DFT results

When La12Ni6Si in Im-3 is calculated with r2SCAN meta-GGA, the formation enthalpy is -0.26 eV/atom.
When RhCu2Au in I4/mmm is calculated with r2SCAN meta-GGA, the formation enthalpy is 0.04 eV/atom.
When Cu2IBr4 in P1 is calculated with r2SCAN+rVV10, the formation enthalpy is -0.25 eV/atom.
When tetragonal cesium silver fluoride (Cs3Ag2F7) in I4/mmm, tetragonal is calculated with r2SCAN meta-GGA, the formation enthalpy is -2.21 eV/atom.
We ran r2SCAN+rVV10 on orthorhombic C3H4BrN3O3Pb in Pna2_1, orthorhombic and found that its formation enthalpy is -0.62 eV/atom.
When tetragonal calcium silicide (Ca5Si3) in I4/mcm, tetragonal is calculated with r2SCAN meta-GGA, the formation enthalpy is -0.56 eV/atom. Experiment gives Ca5Si3 (I4/mcm) a formation enthalpy of -442 kJ/mol, or -0.573 eV per atom (give or take 0.036, at 298 K, from vapour pressures by Knudsen effusion).
When tetragonal V-Co-Ni compound VCoNi2 in I-4m2, tetragonal is calculated with r2SCAN meta-GGA, the formation enthalpy is -0.14 eV/atom.
When orthorhombic barium aluminum iridium oxide (Ba5AlIr2O11) in Pnma, orthorhombic is calculated with r2SCAN meta-GGA, the formation enthalpy is -2.41 eV/atom.
When cubic silver zinc manganese selenide (AgZnMn4Se8) in F-43m, cubic is calculated with r2SCAN meta-GGA, the formation enthalpy is -0.68 eV/atom.
When Cs3Ca2F7 in I4/mmm is calculated with r2SCAN meta-GGA, the formation enthalpy is -3.60 eV/atom.
We ran r2SCAN meta-GGA on monoclinic TlEu(CO3)2 in C2/c, monoclinic and found that its formation enthalpy is -1.91 eV/atom.
When MnZrI6 in P-31c is calculated with r2SCAN+U+rVV10, the formation enthalpy is -0.98 eV/atom.